Simulation summary

According to r2SCAN+rVV10, Ca4Ag2PbBi (space group R-3m) has a density of electronic states g(E) within roughly 0.2 eV on either side of the Fermi level of 0.253 states/eV per atom. According to PET-OMat-S (machine-learned potential), AuCuV2S4 (space group P-6m2) has a volume of 16.6 A^3/atom. At the DFT-r2SCAN level, C15 YAl2 shows a volume of 20.2 A^3/atom. According to DFT-PBE, Ni2PCl (space group P-4m2) (+0.8% biaxial strain in the (110) plane) has a strain perpendicular to the (110) plane of -1.372 %. At the DFT-r2SCAN level, TiMoSi4 (space group F222, No. 22) (+4.5% axial strain in the [001] direction) shows a density of electronic states g(E) within roughly 0.2 eV on either side of the Fermi level of 0.338 states/eV per atom. According to PBEsol+D3(BJ), Cs2Zn2Cl3Br3 (space group P-6m2) (+2.4% biaxial strain in the (10-10) plane) has a volume of 28.2 A^3/atom. According to PET-OMat-S (machine-learned potential), MnCoNi6 (space group P4/mmm, No. 123) (remark: without LO-TO splitting) has a highest Γ-point phonon frequency of 280 cm⁻¹. According to DFT-PBEsol, ScTaO4 (space group P21/c) has a calculated electronic band gap of 3.59 eV. At the DFT-PBE level, TiS (space group P4/nmm, No. 129) (remark: doubtful) shows a lattice parameter c of 6.128 angstrom. According to DFT-PBE, InNaO (space group P4/mmm, No. 123) has a volume of 17.4 A^3/atom. At the rev-vdW-DF2 level, MoReS4 (space group P-6m2, No. 187) (in the unit cell of MoReSe4) shows a density of electronic states g(E) within roughly 0.2 eV on either side of the Fermi level of 0.473 states/eV per atom. According to DFT (LDA), SbNbSe4 (space group Cmmm) has a density of electronic states g(E) within roughly 0.2 eV on either side of the Fermi level of 0.378 states/eV per atom. According to HSEsol, W2Se3Te (space group C2/m, No. 12) has a calculated minimum direct energy gap of 1.613 eV. At the PET-OMat-S (machine-learned potential) level, InGaAs2 (space group P3m1, No. 156) (under biaxial strain of -1% in the (10-10) plane) shows a lowest q = 0 optical phonon frequency ν_opt (minus sign if imaginary) of 42.21 cm⁻¹. According to PET-OMat-S (machine-learned potential), In4Al2P3Sb3 (space group Cm) (+1.5% biaxial strain in the (001) plane) has an elastic strain energy of 4.058 meV atom⁻¹ and an average in-plane normal stress (+ tensile, − compressive) of 1.469 GPa. At the DFT-PBEsol level, Al4PAs2Sb (space group Pmm2, No. 25) (+3% biaxial strain in (001), no Poisson relaxation) shows a mean distance to the closest neighbouring atom of 2.491 angstrom, a shortest P nearest-neighbour distance of 2.411 angstrom and a longest center-to-vertex distance in the P coordination polyhedron of 2.472 angstrom. According to DFT-PBE, TaNbC (space group P-3m1) (+0.75% biaxial strain in the (11-20) plane) has a volume of 14.2 A^3/atom. At the GFN1-xTB (tight binding) level, InN (space group F-43m) shows a volume of 17.4 A^3/atom. When InN (P63mc) is measured, the volume is 15.39 Å³/atom (diffraction). According to DFT-PBEsol, In4AlP5 (space group Cm, No. 8) (-1.5% axial strain in the [010] direction) has a calculated minimum direct energy gap of 0.928 eV. Measurements on Al0.2In0.8P (P63mc) find a band gap of 1.8 eV (nanostructure, 300 K, broad cathodoluminescence peak assigned to the shell). According to DFT-PBE, LiAg3Cl2Br2 (space group P4mm, No. 99) (+2% axial strain in the [100] direction) has a calculated electronic band gap of 0.90 eV. At the PBE+U level, Cd2NbVO7 (space group Ima2, No. 46) shows a net spin moment of 0.00 μB/atom. According to MACE-MPA-0 (machine-learned potential), LaBeSbO (space group P4/nmm, No. 129) (remark: without LO-TO splitting) has a highest Γ-point phonon frequency of 470 cm⁻¹. According to MACE-MPA-0+D3(BJ) (machine-learned potential), beta-GaS (-2.25% biaxial strain in (0001), no Poisson relaxation) (remark: without LO-TO splitting) has a highest Γ-point phonon frequency of 373 cm⁻¹. Measurements on unstrained GaS (layered hexagonal, P63/mmc) find a highest zone-centre phonon of 359 cm⁻¹ (Raman spectroscopy). According to DFT-PBEsol, GeCuPF (space group P4/mmm) (on the lattice of SnCuPF) has a Debye temperature derived from elastic moduli of 338.0 K. At the DFT-PBEsol level, WMo (space group Cmme, No. 67) (under biaxial strain of +2% in the (100) plane) shows a density of electronic states g(E) within roughly 0.2 eV on either side of the Fermi level of 0.547 states/eV per atom, an average electron speed at the Fermi level of 7.212 10⁵ m/s and an average in-plane normal stress (+ tensile, − compressive) of 10.49 GPa. At the DFT-PBE level, MnZnF4 (space group I4_1/a, No. 88) (remark: not the ground state) shows an electron band mass of 0.46 m₀. At the DFT (LDA) level, PrFe2GaPb (space group I4mm) (remark: not the ground state) shows a volume of 18.5 A^3/atom. At the DFT-r2SCAN level, CdSnS2 (space group R3m) (remark: doubtful: it includes the strain energy of another functional's geometry) shows an E_form of -0.41 eV atom⁻¹. According to optB88-vdW, Re2WMoTe8 (space group Pm, No. 6) (at p = 6 GPa) has a calculated electronic band gap of 0.00 eV. At the DFT-PBEsol level, InAl2N3 (space group Cmc2_1, No. 36) (+1.5% axial strain in the [001] direction) shows an elastic strain energy of 1.877 meV atom⁻¹ and a σ (uniaxial, tension positive) of 3.550 GPa. At the DFT-r2SCAN level, WAl5 (space group P6_322, No. 182) (+1.6% strain along [0001], no Poisson relaxation) shows a calculated electronic band gap of 0.00 eV. According to Tersoff (force field), wurtzite SiGe (under biaxial strain of +2% in the (0001) plane) has a lowest q = 0 optical phonon frequency ν_opt (minus sign if imaginary) of 121.1 cm⁻¹.